Mn3Ag2Cu5 (P4/mmm), +1.6% biaxial strain in the (001) plane, other dimensions held / MACE-MPA-0 (machine-learned potential) / energy difference ΔE with respect to the unstrained lattice 4.382 meV atom⁻¹ / average in-plane normal stress (+ tensile, − compressive) 3.026 GPa
TaMoS2Se2 (P3m1) / r2SCAN+rVV10 / electronic DOS g(E_F) 0.466 states/eV per atom
gamma-molybdenum monocarbide (P-6m2) / r2SCAN (remark: without LO-TO splitting) / maximum zone-center phonon frequency (no LO-TO splitting) 602 1/cm
Ba2YNbO6 (Fm-3m), +1% biaxial strain in the (111) plane / r2SCAN (remark: without LO-TO splitting) / maximum zone-center phonon frequency (no LO-TO splitting) 795 1/cm; vs observed: unstrained Ba2YNbO6 (Fm-3m): highest zone-centre phonon = 806 cm⁻¹ (powder, Raman)
CoAg2Al3 (P3m1), -3% uniaxial strain along [1-100] / PBE / V/N 15.3 Å³/atom
FeBiBr (Pmn21) / PBEsol / density ρ 8.623 g cm⁻³ / mean NN distance 2.540 Å / lattice parameter along the a axis 3.504 Å / b lattice parameter 6.079 Å / length of lattice vector c 6.232 Å / mean distance d_avg of the 3 nearest atoms from the Br site 2.493 Å
SrNiO2 (Pnma) / PBEsol / density ρ 6.016 g cm⁻³ / mean NN distance 2.106 Å / lattice parameter along the a axis 5.474 Å / b lattice parameter 3.410 Å / length of lattice vector c 10.55 Å / mean distance d_avg of the 4 nearest atoms from the Ni site 2.026 Å
TiV3O6 (R3m) / PBE / enthalpy of formation -2.14 eV per atom